Calculated properties

| formula | symmetry | case | functional | remark | result | observed |
|---|---|---|---|---|---|---|
| Ir₅WTi₆ | Cmmm | - | r²SCAN+D3(BJ)-ATM+SOC | - | density of electronic states g(E) within roughly 0.4 eV on either side of the Fermi level 0.808 states/eV per atom | - |
| TlAuS₂ | P4/mbm | Ag replacing Au (Ag_Au), on 1 of 8 sublattice sites | DFT (r2SCAN) | - | a-axis length 7.572 Å; c-axis lattice parameter 3.504 Å; average nearest-neighbor distance at the 4-coordinate dopant site 2.392 Å; lattice volume change on a per-atom basis -0.341 % | - |
| Al₂CoTi | P4/mmm | neutral Co antisite on the Ti site (Co_Ti), 32-atom supercell | MVS | - | density of electronic states g(E) within roughly 0.4 eV on either side of the Fermi level 0.680 states/eV per atom; spin polarization around the Fermi energy -15.71 %; net spin magnetic moment per cell 6.338 μB; largest local spin magnetic moment μ_spin 1.896 μB | - |
| zircon scandium vanadate | - | P replacing vanadium (P_V), on 1 of 6 sublattice sites | hybrid DFT (HSE06) | - | theoretical largest gap near EF 4.359 eV; theoretical energy gap between occupied and unoccupied states 4.359 eV | undoped ScVO4 (I41/amd): optical gap 3.49 eV (77 K, lowest band of the luminescence excitation spectrum) |
| AlV₄C₂P | P6̄m2 | (112̄0) facet, 7.4-Å-thick slab | DFT (PBEsol) | - | WF 4.05 eV | - |
| Cs3RbMg4P4 | I4mm | - | hybrid DFT (HSE06) | - | formation energy from the elements -0.69 eV per atom | - |
| AlNiRh₂ | Fm3̄m | Au replacing Ni (Au_Ni), on 1 of 8 sublattice sites | DFT (PBEsol) | - | a-axis length 5.917 Å; average nearest-neighbor distance at the 8-coordinate dopant site 2.662 Å; lattice volume change on a per-atom basis 1.831 % | - |
| CuGeAsSe | R3m | (112̄0) facet, 5.9-Å-thick slab | DFT (PBEsol) | - | theoretical band gap Eg 0.00 eV | - |
| Y8Sn5Bi | I-4 | neutral Sn vacancy (site 2 of 2), 28-atom cell, from the pure elements | DFT (LDA) | doubtful: it includes the strain energy of another functional's geometry | formation energy 3.62 eV | - |
| MoPt3 | I4/mmm | (100) surface, 5.8 Å film | DFT (PBEsol) | - | γ_surf 2.75 J/m2 | - |
| SiBiTe₃ | - | neutral Si antisite on the Bi site (Si_Bi) in a sheet, 30-atom supercell | HISS | doubtful | net spin magnetic moment per cell 1 μB | - |
| RbNa2H3 | Immm | (100) surface, 7.6 Å film | DFT (r2SCAN) | - | γ_surf 0.32 J/m2 | - |